GFN1-xTB (tight binding) gives In$_6$P$_5$Sb (space group Cm, #8) ([100] axis strained by +1%, remaining dimensions unchanged) a strain energy of 0.741 meV atom⁻¹ and a σ (uniaxial, tension positive) of 0.857 GPa.

PET-OMat-S (machine-learned potential) gives Al4PSb3 (space group Pmm2) (-1% biaxial strain in the (001) plane) a softest optical mode frequency at q = 0 (negative if unstable) of 58.48 1/cm.

PBEsol+D3 gives calcium copper oxychloride (Ca$_2$CuO$_2$Cl$_2$) (space group I4/mmm, #139) (ε$_{biax}$ = +2% in the (001) plane, all other strains zero) a calculated bandgap energy of 0.00 eV. When unstrained Ca2CuO2Cl2 (I4/mmm) is measured, the band gap is 2.0 eV (single crystal, 77 K, scanning tunnelling spectroscopy).

MEAM (force field) predicts that NiCoFe$_2$ (space group P4mm, #99) has an isotropic shear modulus μ (Hill approximation) of 57.10 GPa, an E$_{Hill}$ of 156.0 GPa, an elastic tensor component C$_{11}$ of 211.6 GPa, an elastic tensor component C$_{12}$ of 186.9 GPa, an elastic tensor component C$_{13}$ of 183.7 GPa and an elastic tensor component C$_{33}$ of 212.8 GPa.

HSE06@PBE predicts that a free-standing 2D crystal of NbOBrI has an electron affinity χ of 3.80 eV.

GGA-PBEsol predicts that SnPbSeTe (space group P4/mmm, #123) (ε$_{biax}$ = -3% in the (001) plane) has a strain energy of 26.52 meV atom⁻¹ and an average in-plane normal stress (+ tensile, − compressive) of -5.074 GPa.

GGA-PBEsol gives MoWN$_2$ (space group P-3m1, #164) (uniaxial strain ∥ [0001]: -1%) a volume of 9.8 Å³/atom.

r²SCAN predicts that CoNiB$_2$ (space group I-4m2, #119) (remark: doubtful: it includes the strain energy of another functional's geometry) has a formation enthalpy of -0.27 eV atom⁻¹.

rigid-ion Morse (force field) gives cubic BTO (pressure: 6 GPa) a volume of 12.4 Å³/atom. As measured, BaTiO3 (Pm-3m) at ambient pressure has a volume of 12.89 Å³/atom (diffraction).

GGA-PBEsol gives PbSb2O6-type nickel antimonate an effective mass of electrons of 0.26 m0.

GGA-PBE gives NbBiSr$_2$O$_6$ (space group P4/mmm, #123) an average DOS within approximately ±0.2 eV of the Fermi level of 0.133 states/eV per atom.

PBE+D3 gives ZnLi (space group R-3m, #166) a formation enthalpy of -0.17 eV atom⁻¹.

GGA-PBEsol predicts that CsCl-type InPd (pressure: 9 GPa) has an average DOS within approximately ±0.2 eV of the Fermi level of 0.313 states/eV per atom, an average electron speed at the Fermi level of 10.80 10⁵ m/s and a temperature of fusion (T$_{fus}$) of 1775 K. When InPd (CsCl type, Pm-3m) at ambient pressure is measured, the melting point is 1558 K.

GGA-PBEsol gives Ti$_2$ZrHfO$_8$ (space group P2, #3) (uniaxial strain ∥ [010]: +0.5%) a volume of 11.2 Å³/atom.

revTPSS gives Ni$_2$NCl (space group P-4m2, #115) (remark: doubtful: it includes the strain energy of another functional's geometry) a formation enthalpy of 0.27 eV atom⁻¹.

TPSS predicts that Al4PAs3 (space group Pm) has a calculated E$_g$ (direct) of 1.839 eV.

r²SCAN predicts that CoFe$_2$BO$_5$ (space group P-1, #2) has a calculated E$_{CBM}$ − E$_{VBM}$ over the mesh k-points only (may exceed the true E$_g$, taken as 0 if below 0.1 eV) of 0.00 eV.

r²SCAN predicts that NaInO (space group P4/mmm, #123) (ε$_{biax}$ = +2.4% in the (001) plane, all other strains zero) has a calculated bandgap energy of 0.00 eV.

r2SCAN+D3(BJ)-ATM predicts that niobium pentachloride (NbCl$_5$) (space group P2$_1$/c, #14) has a formation enthalpy of -1.51 eV atom⁻¹. In experiments on NbCl5 (C2/m), the formation enthalpy is -796 kJ/mol (298 K).

GGA-PBE predicts that SiWO5 (space group I4mm) (at 1.5 GPa) (remark: doubtful) has a directionally averaged hole effective mass (harmonic mean) of 1.389 m0.

GGA-PBE gives MnFe2PtB2 (space group Cmm2) (remark: doubtful: it includes the strain energy of another functional's geometry) a formation enthalpy of -0.14 eV atom⁻¹.

HSE06@PBE predicts that ZrAl$_2$ZnN$_4$ (space group Pm, #6) (pressure: 6 GPa) has a calculated E$_g$ (direct) of 3.969 eV.

GGA-PBEsol gives SnGe$_2$Si$_3$N$_8$ (space group Pm, #6) (pressure: 5 GPa) (remark: doubtful) a directionally averaged hole effective mass (harmonic mean) of 2.355 m0.

revPBE predicts that WSiC2 (space group P3m1) (remark: doubtful: it includes the strain energy of another functional's geometry) has a formation enthalpy of 0.21 eV atom⁻¹.

GGA-PBEsol gives BaCaSn2O6 (space group Fm-3m, cubic) a compression modulus of 156 GPa.

SevenNet-0 (machine-learned potential) gives ZrO2 (space group C2/m) a volume of 15.4 Å³/atom. Experimentally, ZrO2 (P21/c) has a volume of 11.88 Å³/atom (diffraction).

PBE+D3(BJ) gives SnTaS$_2$Se$_2$ (space group P3m1, #156) a formation enthalpy of -0.55 eV atom⁻¹.

r²SCAN predicts that VSi$_3$C$_4$ (space group P3m1, #156) (at the lattice parameters of ZrSi$_3$C$_4$) (remark: doubtful) has an average DOS within approximately ±0.2 eV of the Fermi level of 0.144 states/eV per atom and an electron spin polarization in an energy window around E$_F$ of 90.05 %.

GW (G0W0@PBE) predicts that AlCl3 (space group No. 12) (+1% axial strain in the [010] direction) has a calculated bandgap energy of 7.86 eV.

MACE-MPA-0 (machine-learned potential) gives MnVLa$_2$S$_6$ (space group Fm-3m, #225) (remark: not the ground state) a softest optical mode frequency at q = 0 (negative if unstable) of -150.6 1/cm.

LDA gives Mn3Co3Ga2 (space group P-4m2) an average DOS within approximately ±0.2 eV of the Fermi level of 1.354 states/eV per atom, an electron spin polarization in an energy window around E$_F$ of -24.32 % and a largest atomic spin magnetic moment of 2.335 μB.

GFN1-xTB (tight binding) predicts that HfSi$_2$N$_4$ (space group R3m, #160) has a volume of 10.1 Å³/atom.